Hf2In2N in R-3m, No. 166 by r2SCAN+SOC => V/N 18.6 Å³/atom
TaRu3In2 in P4/mmm, No. 123 by MS-B86bl => V/N 16.2 Å³/atom
ordered Mg0.5Cd0.25Zn0.25Se0.25S0.75 in Pm, No. 6 by r²SCAN => V/N 23.4 Å³/atom
CaLaZn in Cm, No. 8 by HSE => V/N 31.5 Å³/atom
SrBi2O6 in P-31m, No. 162 by r²SCAN => V/N 16.0 Å³/atom [measured: volume = 15.77 Å³/atom (diffraction)]
MoSbBi in I4/mmm, No. 139, at 4 GPa by r2SCAN+D3(BJ) => V/N 23.5 Å³/atom
3R-Lu2CCl2, at 3 GPa by optB88-vdW => V/N 19.1 Å³/atom
Rb4HFBr2 in P2/m, No. 10 by r²SCAN => V/N 32.3 Å³/atom
La4SnSe3 in I4/mmm, No. 139 by HISS => V/N 30.2 Å³/atom
AuCu3Zn4 in P4/mmm, No. 123 by r2SCAN+SOC => V/N 13.3 Å³/atom
TaSb2N3 in P4/mmm, No. 123 by MS1 => V/N 14.3 Å³/atom
YSc2AlN4 in R-3m, No. 166 by PET-OMat-S (machine-learned potential) => V/N 11.5 Å³/atom